Computed values

r2SCAN meta-GGA predicts that CrB-type ScSi (external pressure of 5 GPa) has an a-axis length of 3.931 angstrom, a unit cell dimension b of 9.759 angstrom, a lattice constant c of 3.612 angstrom, a D_calc of 3.501 g/cm^3, an average nearest-neighbor distance of 2.564 angstrom and a shortest Sc nearest-neighbour distance of 2.729 angstrom. When ScSi (Cmcm) is measured, a = 3.988, b = 9.882, c = 3.659 Å (powder, experimental cell quoted from ICSD 42946, on the paper's own axes). When ScSi (CrB type, Cmcm) at ambient pressure is measured, the density is 3.36 g/cm³. PET-MAD-S 1.6 (machine-learned potential) predicts that Al4AsSb3 (P-4m2) (+2% uniaxial strain along [100]) has a volume per atom of 28.1 A^3/atom. TASK gives BaZnO2 (Cmcm, #63) (under biaxial strain of -1.5% in the (001) plane, other dimensions fixed) a calculated bandgap energy of 3.94 eV. HSE06 hybrid DFT gives IrPd3Al4 (P4/mmm, #123) (remark: doubtful: it includes the strain energy of another functional's geometry) a formation energy from the elements of -1.07 eV per atom. r2SCAN meta-GGA predicts that YSc5WO12 (P1) (-2% biaxial strain in the (001) plane) has a largest O–ligand distance in the first coordination shell of 2.295 angstrom and an ε⊥ (normal to the (001) plane) of 1.868 %. optB88-vdW predicts that Zr6Al3CN2 (C2/m, #12) (remark: doubtful: it includes the strain energy of another functional's geometry) has a formation energy from the elements of -1.04 eV per atom. r²SCAN+D3(BJ) gives C3BrN (P21/m) (on the lattice of C3ClN) (remark: doubtful: it relaxed to a cell whose proportions differ from the given one's by over 8%; without LO-TO splitting) a highest optical phonon frequency at Γ of 2316 1/cm. optB88-vdW gives Ti2Co3NiAl6 (I4mm) (at 6 GPa) a D(E) averaged from about 0.4 eV below to about 0.4 eV above EF of 0.599 states/eV per atom. N12 gives TiMo2Ru (F-43m) (at 9 GPa) (remark: without LO-TO splitting) a highest optical phonon frequency at Γ of 247 1/cm. AM05 gives Rb2CdF2Cl2 (I4/mmm) (remark: without LO-TO splitting) a highest optical phonon frequency at Γ of 327 1/cm. HSE06 hybrid DFT predicts that Cu2GaAlSe4 (I-42m, #121) has a CBM effective mass of 0.14 m_e. PBEsol+SOC predicts that Fe3GaAl2 (P4/mmm, #123) has a magnetic moment per atom of 0.34 μ_B/atom.